Calculated properties

HSE06@PBE gives HfZr3O8 in No. 115 (uniaxial strain ∥ [001]: -2.4%) a calculated E_gap of 5.93 eV. PBE gives Li2TiO3 in No. 15 a shortest bond length from O to its first coordination sphere of 1.968 Å and a distance from O to its farthest first-shell neighbor of 2.325 Å. PBE gives Y2ScInN4 in R3m a me* of 0.37 m₀. PBE predicts that rock-salt CsCl in Fm-3m (+1% uniaxial strain along [111]) has a V/N of 44.3 Å³/atom. Measurements on unstrained CsCl (Fm-3m) find a volume of 43.24 Å³/atom (diffraction).